{"compound": "B1 RbF", "method": "PBEsol", "atomic volume [A^3/atom]": 22.1, "measured": "volume 22.43 Å³/atom (diffraction)"}
{"compound": "Li3As", "space_group": "Fm-3m", "method": "PBEsol", "atomic volume [A^3/atom]": 14.0, "measured": "Li3As (P63/mmc): volume 16.27 Å³/atom (diffraction)"}